{"formula": "MgVPBr", "sg": "Pmm2, No. 25", "xc": "DFT (PBE)", "net magnetic moment [μB/atom]": 0.75}
{"formula": "sodium lanthanum zirconium oxide NaLaZr2O6", "sg": "Pmma, No. 51", "xc": "LAK", "remark": "doubtful", "hole mass (harmonic mean over directions) [m_e]": 1.232}
{"formula": "FeNi", "sg": "P3m1", "xc": "DFT (PBE)", "density of states within about 0.2 eV of the Fermi level [states/eV per atom]": 0.934, "spin polarisation near the Fermi level [%]": -60.88, "largest spin moment on one atom [μB]": 2.545, "Drude plasma energy (mean over directions) [eV]": 5.502, "Drude plasma energy (in the basal plane) [eV]": 5.845, "Drude plasma energy (along c) [eV]": 4.742, "measured": "Fe0.5Ni0.5 (alloy, Fm-3m): ordered moment = 2.6 μB (for Fe, neutron diffraction and magnetometry)"}
{"formula": "Mn2CoNi intermetallic", "sg": "Pmmm, No. 47", "xc": "DFT (PBE)", "longest distance from Co to its first shell of neighbours [Å]": 2.515}
{"formula": "MoWSSe3", "sg": "P3m1, No. 156", "xc": "rSCAN", "calculated smallest direct gap [eV]": 1.577}
{"formula": "Al3GaO6", "sg": "Cm", "case": "-1.5% biaxial strain in the (010) plane", "xc": "HSE06@PBE", "calculated smallest direct gap [eV]": 6.128, "measured": "Al3GaO6 (alloy, R-3c): band gap = 7.88 eV (film, XPS energy-loss onset)"}
{"formula": "iron selenide", "case": "freestanding sheet", "xc": "DFT (PBEsol)", "remark": "doubtful", "density of states within about 0.2 eV of the Fermi level [states/eV per atom]": 0.678}
{"formula": "beta-brass (CuZn)", "sg": "Pm-3m", "case": "-2.4% biaxial strain in the (110) plane", "xc": "revTPSS", "density of states within about 0.2 eV of the Fermi level [states/eV per atom]": 0.241, "mean Fermi velocity [10⁵ m/s]": 13.08}